Computed values

| crystal | symmetry | case | experiment | method | remark | mean atomic volume [Å^3/atom] |
|---|---|---|---|---|---|---|
| tetragonal Na2CdPbO4 | I-4m2 | pressure: 3 GPa | - | PET-OMat-S (machine-learned potential) | - | 13.2 |
| zinc monoselenide | - | ε_biax = +2.4% in the (001) plane | unstrained ZnSe (F-43m): volume = 22.76 Å³/atom (diffraction) | WC | - | 23.3 |
| AlBP2 | P3m1 | - | - | r2SCAN+D3(BJ) | - | 15.8 |
| hexagonal GeSiC2 | P63mc | - | - | PET-OMAD-S (machine-learned potential) | - | 11.1 |
| RbKCa2F6 | Fm-3m | +1% uniaxial strain along [001] | - | r²SCAN | - | 17.7 |
| tetragonal germanium(IV) selenide | I-42d | - | - | MACE-MPA-0 (machine-learned potential) | - | 28.8 |
| alpha-AlF3 | R-3c | - | volume = 10.92 Å³/atom (diffraction) | GGA-PBE | doubtful | 11.6 |
| LiMgPdSn-type MnFeCoSi | - | - | - | MACE-MPA-0 (machine-learned potential) | - | 11.0 |
| orthorhombic HfTaNbZrO8 | Cmm2 | - | - | GGA-PBE | - | 12.5 |
| TiTaCSi | R3m | - | - | r²SCAN | - | 13.5 |
| orthorhombic TiPtSi | Pnma | ε_biax = -4.5% in the (001) plane | - | GGA-PBEsol | - | 13.8 |
| tetragonal NbZr3O8 | I4/mmm | pressure: 3 GPa | - | GGA-PBE | - | 10.9 |